Computed values

Within DFT-HSE06, tantalum molybdenum nitride (TaMoN) (P4/nmm, no. 129) is found to have a calculated band gap of 0.00 eV. GeMnNa2O4 (Pc, no. 7) was studied in r2SCAN+rVV10, where its calculated widest gap near the Fermi level equals 1.345 eV and its calculated gap between filled and empty levels equals 1.345 eV. Zn substituting for Ge in ilmenite-type MgGeO3 (R-3) (1 in 8) was studied in CAM-B3LYP, where its calculated widest gap near the Fermi level equals 4.656 eV, its calculated gap between filled and empty levels equals 4.004 eV, its net spin moment of the cell equals 2 μB and its largest spin moment on one atom equals 0.281 μB. Experiment gives undoped MgGeO3 (Pbca) an optical gap of 5.68 eV (polycrystal, 295 K, diffuse reflectance). Within rev-vdW-DF2, an indium-for-tin substitution in stannite Cu2HgSe4Sn (1-in-5 replacement) (remark: doubtful: it includes the strain energy of another functional's geometry) is found to have a substitution energy of -0.27 eV.